Simulation summary

At the PBE+U level, AgNiHf₂F₁₁ in C2/m, no. 12 shows a magnetic moment per atom of 0.13 μ_B/atom.

According to PET-MAD-S 1.6 (machine-learned potential), thortveitite-type Cd₂As₂O₇ has a bulk modulus B of 104 GPa.

At the MACE-MPA-0 (machine-learned potential) level, PtAgCu₄ in Pm, no. 6 (+1% biaxial strain in the (001) plane) shows a strain energy of 2.055 meV per atom and an average in-plane stress (tensile positive) of 2.349 GPa.

According to vdW-DF-cx, NbReSe₄ in P-6m2, no. 187 (remark: doubtful: it includes the strain energy of another functional's geometry) has a formation energy from the elements of -0.47 eV atom⁻¹.

According to PET-MAD-S 1.6 (machine-learned potential), MgZnO₂ in P3m1, no. 156 (-1.5% biaxial strain in the (11-20) plane) has a strain energy of 2.724 meV per atom and an average in-plane stress (tensile positive) of -2.391 GPa.

At the BLYP level, B2 ZrIr (remark: doubtful: the cell is unstable against strain in DFT) shows a Voigt–Reuss–Hill shear modulus of 12.72 GPa, a Hill Young's modulus EH of 37.28 GPa, an elastic stiffness coefficient c11 of 179.4 GPa, an elastic stiffness coefficient c12 of 178.9 GPa, an elastic stiffness coefficient c44 of 41.23 GPa and a Hill-averaged Poisson ratio of 0.465.

According to PBE0@PBE, Al2GaP2As in P3m1 (+3% biaxial strain in the (10-10) plane, other dimensions held) has a calculated Eg^dir of 2.469 eV.

Experiment gives NiWO4 (P2/c) an ordered moment of 2.25 μB (single crystal, for Ni, single-crystal neutron diffraction). According to mBJ, NiWO₄ in P2/c, no. 13 (spins alternating (001) planes) has a largest atomic spin magnetic moment of 1.797 μ_B.

At the LDA level, zinc blende GaSb (-1.5% uniaxial strain along [110]) shows a strain energy of 1.819 meV per atom and a tension-positive uniaxial stress of -1.417 GPa.

At the TPSS level, CaMgPt₆O₈ in Pm-3, no. 200 shows an average DOS within approximately ±0.4 eV of the Fermi level of 0.211 states/eV per atom.

According to rSCAN, LaPdGa2 in Cmmm (at 9 GPa) has an average DOS within approximately ±0.2 eV of the Fermi level of 0.558 states/eV per atom.

According to MACE-MPA-0 (machine-learned potential), BiAlSe₃ in R3c, no. 161 has a volume per atom of 25.7 Å³ per atom.

At the PBE level, Ga₂PAs in C2, no. 5 (remark: without LO-TO splitting) shows a maximum zone-center phonon frequency (no LO-TO splitting) of 344 cm-1.

According to optB88-vdW, Mg3Au in P63/mmc (-1.6% biaxial strain in the (0001) plane) has an average DOS within approximately ±0.2 eV of the Fermi level of 0.258 states/eV per atom, a strain energy of 5.416 meV per atom and an average in-plane stress (tensile positive) of -2.507 GPa.

According to HSEsol, ZrGeO₄ in I-4m2, no. 119 (+4.5% biaxial strain in the (110) plane, other dimensions held) has a calculated Eg^dir of 4.265 eV.

In the lab, unstrained AlN (adamantine, P63mc) shows a band gap of 6.2 eV (300 K). At the GW (G0W0 from PBE) level, wurtzite AlN (+1% biaxial strain in the (10-10) plane, other dimensions held) shows a calculated Eg^dir of 5.443 eV.

At the MEAM (force field) level, MnFeCo₃Ni₃ in P-4m2, no. 115 shows a volume per atom of 11.3 Å³ per atom.

At the PBE+U level, Ag₃CoO₃ in P4₂/mnm, no. 136 shows a lattice parameter a of 10.39 angstrom and a cell parameter along the c axis of 3.806 angstrom.

At the SevenNet-0+D3(BJ) (machine-learned potential) level, Lu4AlNbO10 in Cc shows a volume per atom of 13.8 Å³ per atom.

According to PBEsol, LiNbO3 in C2/m (+0.5% uniaxial strain along [010]) has a directionally averaged hole effective mass (harmonic mean) of 1.495 m_e, a strain energy of 0.134 meV per atom and a tension-positive uniaxial stress of 0.769 GPa.

According to AM05, YSc2Al3N6 in Cm has a conduction-band effective mass of 0.29 m_e.

At the rev-vdW-DF2 level, Pd₃AlPb₂Br₂ in Imm2, no. 44 (at 1.5 GPa) shows a lattice parameter a of 3.933 angstrom, a b lattice parameter of 4.436 angstrom, a cell parameter along the c axis of 21.28 angstrom, a ρ_calc of 8.234 g/cm3, a mean nearest-neighbour (NN) spacing of 2.694 angstrom and a d_min(Br–first shell) of 2.688 angstrom.

According to PBEsol, Ge₃Si₁₁ in Imm2, no. 44 (at 6 GPa) has a calculated Eg of 0.26 eV.

According to TPSS, WMo₂Si₆ in C222, no. 21 (-1.6% uniaxial strain along [010]) has a strain energy of 4.696 meV per atom and a tension-positive uniaxial stress of -7.129 GPa.